Calculated properties

crystal & symmetry & experiment & functional & remark & highest zone-center phonon [cm⁻¹] \\
\hline
orthorhombic O$_4$PRb$_3$ & Pnma & - & r2SCAN meta-GGA & without LO-TO splitting & 1030 \\
monoclinic ordered GeSe$_{0.25}$S$_{1.75}$ & C2/c & - & r2SCAN+rVV10 & without LO-TO splitting & 434 \\
orthorhombic GeMnO$_5$Ti & Pnnm & - & r2SCAN+U & without LO-TO splitting & 924 \\
trigonal BaNNbO$_2$ & P3$_1$ & - & r2SCANh & without LO-TO splitting & 925 \\
rhombohedral Li$_2$MoO$_6$Ti & R3 & - & r2SCANh & without LO-TO splitting & 923 \\
monoclinic AlC$_4$N$_{14}$NaOSi$_6$ & P2$_1$ & - & PBE0 & without LO-TO splitting & 2413 \\
triclinic N$_{32}$TiZn$_{16}$Zr$_{15}$ & P1 & - & r2SCAN meta-GGA & without LO-TO splitting & 760 \\
rhombohedral CaFe$_3$O$_{12}$Ti$_4$ & R3 & - & r2SCAN+U & without LO-TO splitting & 751 \\
orthorhombic Al$_2$C$_5$Li$_2$N$_{10}$Zn & C222$_1$ & - & B3LYP & without LO-TO splitting & 2306 \\
CaScAsF2 & P63mc & - & r2SCAN meta-GGA & without LO-TO splitting & 467 \\
monoclinic O$_9$Sm$_2$Zr$_3$ & C2 & - & r2SCAN meta-GGA & without LO-TO splitting & 677 \\
orthorhombic ordered Hg$_{0.4}$Zn$_{0.6}$S & Imm2 & - & r2SCANh & without LO-TO splitting & 328 \\
NaBi3S5 & C2/m & - & r2SCAN+rVV10 & without LO-TO splitting & 271 \\
MgMoO4 & C2/m & - & r2SCAN meta-GGA & without LO-TO splitting & 993 \\
monoclinic HfO$_6$Si$_2$ & C2/c & - & r2SCAN meta-GGA & without LO-TO splitting & 1114 \\
rhombohedral BeCl$_{12}$Zr$_6$ & R-3 & - & r2SCAN meta-GGA & without LO-TO splitting & 708 \\
monoclinic Mn$_2$O$_6$Ti & C2/m & - & r2SCAN meta-GGA & without LO-TO splitting & 805 \\
orthorhombic B$_2$Cs$_2$HfO$_9$W & Pna2$_1$ & - & r2SCAN meta-GGA & without LO-TO splitting & 1468 \\
vaterite BLuO$_3$ & C2/c & - & PBE0 & without LO-TO splitting & 1240 \\
monoclinic NbO$_6$TiV & C2/m & - & r2SCAN meta-GGA & without LO-TO splitting & 871 \\
GaSI7 & Pc & - & HSEsol & without LO-TO splitting & 312 \\
rhombohedral Ca$_2$O$_8$Sn$_3$ & R-3m & - & r2SCAN meta-GGA & without LO-TO splitting & 617 \\
rhombohedral Bi$_2$MgO$_6$Ti & R3 & - & HSE06 hybrid DFT & without LO-TO splitting & 721 \\
trigonal Li$_7$NaS$_4$Se$_4$Zn$_4$ & P3m1 & - & r2SCAN meta-GGA & without LO-TO splitting & 452 \\
SrCuBSe3 & P21 & - & HSE06 hybrid DFT & without LO-TO splitting & 748 \\
monoclinic Lu$_3$NaO$_{12}$Rb$_4$Ta$_2$ & P2 & - & r2SCANh & without LO-TO splitting & 716 \\
orthorhombic Ag$_2$AuNa$_3$S$_3$ & Pnma & - & r2SCANh & without LO-TO splitting & 338 \\
triclinic As$_4$Cl$_6$F$_7$ORb$_3$ & P1 & - & HSE06 hybrid DFT & without LO-TO splitting & 798 \\
trigonal BaLa$_4$O$_{15}$Ti$_4$ & P3c1 & - & r2SCAN meta-GGA & without LO-TO splitting & 790 \\
monoclinic ordered Sn$_{0.5}$Si$_{0.5}$As & P2/m & - & r2SCAN meta-GGA & without LO-TO splitting & 426 \\
pyrite-type O$_2$Si & Pa-3 & O2Si (P42/mnm): highest zone-centre phonon 966.2 cm⁻¹ (Raman) & r2SCAN0 & without LO-TO splitting & 866 \\
RbNa2Sc(PO4)2 & P-3m1 & - & r2SCAN meta-GGA & without LO-TO splitting & 1197 \\